| formula | symmetry | case | method | remark | result | experiment |
|---|---|---|---|---|---|---|
| Pb7S2Se2Te3 | C2/m | - | LDA | - | formation energy per atom -0.48 eV/atom | - |
| Na2SiSeO6 | R3, #146 | +0.75% (11-20) biaxial strain | evGW0@r2SCAN | - | calculated Eg 6.26 eV | - |
| BaCa3S4 | Cmmm, #65 | [001]–[100] shear strain: +1.5% | r²SCAN | - | total energy per atom referenced to zero strain 0.889 meV per atom; shear stress 0.741 GPa | - |
| ZrPtS2Se2 | P-3m1, #164 | - | rVV10 | - | modulus of rigidity (Hill average) 24.16 GPa; Young's modulus E in the Hill approximation 60.50 GPa; C11 130.8 GPa; C12 35.29 GPa; C13 17.20 GPa; C33 37.48 GPa | - |
| YRuSi | P4/nmm, #129 | keeping the YFeSi lattice | PET-OMat-S (machine-learned potential) | without LO-TO splitting | highest Γ-point phonon frequency 389 cm-1 | - |
| Sn3Ge3C2 | R3m, #160 | - | PET-OMAD-S (machine-learned potential) | - | average volume per atom 18.9 Å^3/atom | - |
| PbZn2Te3 | Imm2, #44 | - | DD-r2SCANH | - | calculated Eg 1.69 eV | - |
| AgTlSnCl5F | P1, #1 | - | PBEsol | - | mean electronic dielectric constant ε∞ 3.533; orientationally averaged refractive index in the long-wavelength limit 1.880 | - |
| Ag2ZrP2 | P-3m1, #164 | - | PET-OMat-S (machine-learned potential) | - | modulus of rigidity (Hill average) 43.99 GPa; Young's modulus E in the Hill approximation 115.3 GPa; C11 173.1 GPa; C12 78.90 GPa; C13 75.74 GPa; C33 120.5 GPa | - |
| MgGa | Cmmm | - | PBEsol | - | average volume per atom 18.5 Å^3/atom | MgGa (I41/a): volume = 19.16 Å³/atom (diffraction) |
| Rb2Pt | Fm-3m, #225 | - | PET-MAD-S 1.6+D3(BJ) (machine-learned potential) | - | formation energy per atom 0.02 eV/atom | - |
| HfSnS4 | P3m1 | +1.5% biaxial strain in the (0001) plane | PBEsol on HSE06 bands + SOC | - | 300 K electron mobility averaged over x, y and z 25.72 cm²/(V s); electron mobility (strain-plane average, 300 K) 37.99 cm²/(V s); cross-plane electron mobility (normal to the strained plane, 300 K) 1.166 cm²/(V s); Tr(μh)/3 at T = 300 K 12.97 cm²/(V s); hole mobility at 300 K averaged over directions in the strained plane 5.796 cm²/(V s); p-type carrier mobility at 300 K, perpendicular to the plane of applied strain 27.32 cm²/(V s) | - |
| TiIr | Cmmm, #65 | -1.5% (001) biaxial strain | r²SCAN | - | average volume per atom 14.5 Å^3/atom | unstrained TiIr (P4/mmm): volume = 15.21 Å³/atom (diffraction) |
| YVN2 | R-3m, #166 | - | PET-OMAD-S (machine-learned potential) | - | formation energy per atom -1.42 eV/atom | - |
| Ta2NbPd | P4/mmm, #123 | - | HSE06 | without LO-TO splitting | highest Γ-point phonon frequency 228 cm-1 | - |
| Zr6CN5 | R32, #155 | - | PBEsol | - | incompressibility 232 GPa | - |
| Mg2In2O5 | R3m, #160 | - | PBEsol | - | ε(0) 14.3 | - |
| FeZn3Te4 | P-42m | - | LDA | - | D(E) averaged from about 0.4 eV below to about 0.4 eV above EF 0.404 states/eV per atom; maximum atom-resolved spin moment 3.283 μB | - |
| Rb4Br2IClF4 | Amm2, #38 | - | r2SCAN+SOC | - | formation energy per atom -2.01 eV/atom | - |
| W2SnS3Se3 | Cm, #8 | (001) plane strained biaxially by +1.6%, remaining dimensions unchanged | PET-OMat-S+D3(BJ) (machine-learned potential) | - | lowest optical phonon frequency at Γ (imaginary shown as negative) 50.64 cm-1 | - |
| Ti3W5 | Cmmm, #65 | - | r²SCAN | - | λe-ph 0.808; average distance an electron travels between collisions at 300 K 3.332 nm | - |
| Pb3SiGe4 | R3m, #160 | keeping the Sn3SiGe4 lattice | PBEsol | - | calculated Eg 0.00 eV | - |
| RuAl2 | Fddd, #70 | - | PBEsol | without LO-TO splitting | highest Γ-point phonon frequency 470 cm-1 | - |
| palladium diantimonide | Pnnm, #58 | under uniaxial strain of +2.4% in the [010] direction | optB86b-vdW | - | average volume per atom 24.2 Å^3/atom | unstrained PdSb2 (Pa-3): volume = 22.51 Å³/atom (diffraction) |
| BaAg2GeSSe3 | P1 | -2% uniaxial strain along [100] | PET-OMat-S (machine-learned potential) | - | lowest optical phonon frequency at Γ (imaginary shown as negative) 34.41 cm-1 | - |
| Mo2NiGa | F-43m, #216 | keeping the Fe2NiGa lattice | HSEsol | - | lowest optical phonon frequency at Γ (imaginary shown as negative) 253.2 cm-1 | - |
| CaF2-type nickel disilicide | - | +1.5% (110) biaxial strain | optPBE-vdW | - | D(E) averaged from about 0.2 eV below to about 0.2 eV above EF 0.315 states/eV per atom; average Fermi velocity 6.869 10⁵ m/s; total energy per atom referenced to zero strain 3.331 meV per atom; mean biaxial stress (tension positive) 2.822 GPa | - |
| pyrite iron disulfide | - | under 10 GPa pressure | PBEsol | - | average volume per atom 12.0 Å^3/atom | FeS2 (Pa-3) at ambient pressure: volume = 13.24 Å³/atom (diffraction) |
| CdTa2O6 | Imm2 | on the lattice of ZnTa2O6 | HSE06 | - | calculated Eg 4.44 eV | - |
| Hf3Zr5Al4 | Cm, #8 | - | PET-OMat-S (machine-learned potential) | - | incompressibility 90 GPa | - |
| K2LaYO4 | P2/m, #10 | [010]–[001] shear strain: +2.25% | r²SCAN | - | mean distance to the closest neighbouring atom 2.454 Å; shortest center-to-vertex distance in the La coordination polyhedron 2.426 Å; first-shell La bond distance (max.) 2.446 Å | - |
| Pt6SnSb | Fm-3m, #225 | - | r²SCAN | - | formation energy per atom -0.25 eV/atom | - |